First-principles data

SevenNet-0 (machine-learned potential) run on BaCaMnZn2As2O2 [I4mm] finished: lowest optical phonon frequency at Γ (imaginary shown as negative) = 48.19 cm^-1
DFT (LDA) run on zirconium digermanide (ZrGe2) [I4/mmm] (remark: doubtful: it includes the strain energy of another functional's geometry) finished: total energy with respect to the P6222 structure = 204.4 meV/atom
DFT-PBEsol run on gallium (Ga) [R-3m], -0.75% biaxial strain parallel to (0001) finished: average volume per atom = 21.7 Å^3/atom; vs experiment: unstrained Ga (Cmcm): volume 18.68 Å³/atom (257 K, diffraction)
SOGGA run on Nb2Se [P4/nmm] finished: calculated energy gap = 0.00 eV
DFT-HSE06 run on HfCr4In3 [P4/mmm] (remark: doubtful: it relaxed to a cell whose proportions differ from the given one's by over 8%) finished: lowest optical phonon frequency at Γ (imaginary shown as negative) = 60.50 cm^-1
BEEF-vdW run on RhCo4Ga5 [P4/mmm] finished: magnetic moment = 0.08 μB per atom
DFT-PBEsol run on TiCo4Cu3 [I4/mmm], at 9 GPa finished: calculated energy gap = 0.00 eV
DFT-PBEsol run on NaCdInCl6 [P312] (remark: without LO-TO splitting) finished: highest optical phonon frequency at Γ = 262 cm^-1